formula	symmetry	system	functional	remark	result	experiment
Nb3Ir	Pm-3n	Cd_Nb defect, 1 in 24	DFT (PBEsol)	doubtful	ΔE_sub 1.39 eV	-
Nb3In	Pm-3n	Zr_In defect, 1 in 8	r2SCAN meta-GGA	-	a-axis length 5.312 Å; ⟨d⟩ from the doped site to its 12 NNs 2.981 Å; relative change in mean atomic volume 0.304 %	-
La3Pt2In3	P-62m	(10-10) surface, 6.7 Å film	HSE06 hybrid DFT	-	vacuum work function 2.87 eV	-
CsAgRuBrCl5	P1	-	PET-OMat-S (machine-learned potential)	-	bulk elastic modulus 10 GPa	-
ZrAgAl	P63/mmc	(11-20) facet, 6.8 Å film	rev-vdW-DF2	doubtful: it includes the strain energy of another functional's geometry	surface energy σ 1.66 J m-2	-
Zr3Pd2Al	P4/mmm	Hf substituting for Zr (next to 4 Al, 4 Pd and 4 Zr), 1 in 12	r2SCAN meta-GGA	-	ΔE_sub 0.15 eV	-
NiZnAs	P4/nmm	-	HSE06 hybrid DFT	-	density of electronic states g(E) within roughly 0.2 eV on either side of the Fermi level 0.300 states/eV per atom	-
Sr2Au4Ga3Al	P-4m2	neutral Ga_i defect, 30-atom cell	HSE06 hybrid DFT	-	density of electronic states g(E) within roughly 0.4 eV on either side of the Fermi level 0.339 states/eV per atom	-
Ni2Cu2AlIn2	Amm2	-	HSE06 hybrid DFT	doubtful: it includes the strain energy of another functional's geometry	Ni2Cu2Al3–Ni2Cu2In3 mixing energy (I4mm endmembers as reference) 43.44 meV atom⁻¹	-
SrCa2Ga	P4/mmm	(110) surface, 7.9 Å film	DFT (PBEsol)	-	surface energy σ 0.52 J m-2	-
CaY2ZrP4	P2/m	-	r2SCAN meta-GGA	-	a-axis length 6.816 Å; b lattice parameter 3.953 Å; lattice parameter c 6.896 Å	-
ScGa2AlO6	C2/c	(001) facet, 5.2 Å film	r²SCAN+rVV10	-	ionization energy 7.31 eV	-
CuBSe2	Pna21	(010) facet, 3.7 Å film	DFT (PBEsol)	-	computed electronic band gap 1.27 eV	-
zinc-blende ScN	-	-	optB86b-vdW	-	bulk elastic modulus 146 GPa	ScN (Fm-3m): bulk modulus 221 GPa (powder, synchrotron XRD in a diamond anvil cell to 53.9 GPa)
CrMn2Co	P4/mmm	neutral Cr_Co defect, 32-atom cell	r2SCAN meta-GGA	doubtful	maximum host-atom displacement 0.089 Å	-
TiSn3S6Se2	R-3m	Sb_Se defect, 1 in 4	r2SCAN meta-GGA	-	a-axis length 7.627 Å; lattice parameter c 17.30 Å; ⟨d⟩ from the doped site to its 3 NNs 2.908 Å; relative change in mean atomic volume 1.605 %	-
CaIr2SiGe	I4mm	(100) facet, 8.2 Å film	DFT (PBEsol)	-	vacuum work function 4.30 eV	-
SrHN	Cmcm	(100) facet, 12.9 Å film	HSE06 hybrid DFT	-	electron affinity (EA) 1.08 eV	-
Mg2Pd3Sn2	R3m	neutral Mg_Pd defect (site 1 of 3), 28-atom cell	DFT-LDA	-	density of electronic states g(E) within roughly 0.4 eV on either side of the Fermi level 0.384 states/eV per atom	-
VMo	Fd-3m	(110) facet, 8.6 Å film	DFT (PBEsol)	-	vacuum work function 4.69 eV	-
MnFe2Ni3	P4/mmm	(101) surface, 9.5 Å film	HSE06 hybrid DFT	-	net magnetic moment μ 2.03 μ_B/atom	-
Ir3Rh2Cu2	Imm2	-	MS-B86bl	-	computed electronic band gap 0.00 eV	-
PtCo2RuAl4	I4/mmm	-	PBEsol+DMFT	-	max. long-lived d moment (PM state) 0.228 μ_B; largest instantaneous d-electron local moment 1.339 μ_B; ratio of the quasiparticle effective mass to the band mass 1.314	-
Ca2CdO3	Immm	(001) facet, 5.0 Å film	HISS	-	electron affinity (EA) 1.62 eV	-
Ca2Pd6Ga	C2/m	(001) facet, 17.6 Å film	DFT-LDA	doubtful: it includes the strain energy of another functional's geometry	surface energy σ 1.29 J m-2	-
La3In2Ge	-	thin (10-10)-oriented layer, about 9 Å thick (on the ordered crystal's own axes), with Mg for the outermost In	DFT (PBEsol)	-	computed electronic band gap 0.00 eV	-
SrRuOsO6	P312	(11-20) facet, 10.5 Å film	HSE06 hybrid DFT	doubtful	ionization energy 5.54 eV	-
TiAgAl2	I-4m2	-	DFT (PBEsol)	-	mean atomic volume 16.0 Å3/atom	-
Ta2Mo2Se5Te3	P1	-	r²SCAN+rVV10	-	density of electronic states g(E) within roughly 0.4 eV on either side of the Fermi level 0.368 states/eV per atom	-
perite (PbBiO2Cl)	-	(110) facet, 10.2 Å film	HSEsol	-	electron affinity (EA) 2.76 eV	-
Pd8SnAs2	P-1	Au_Pd defect (13-fold site), 1 in 24	vdW-DF2	-	density of electronic states g(E) within roughly 0.4 eV on either side of the Fermi level 0.382 states/eV per atom	-
molybdenite (MoS2)	P63/mmc	Si_Mo defect, 1 in 8	DFT-LDA	-	computed widest band gap in the vicinity of the Fermi level 0.701 eV; computed ε(lowest unoccupied) − ε(highest occupied) 0.000 eV	-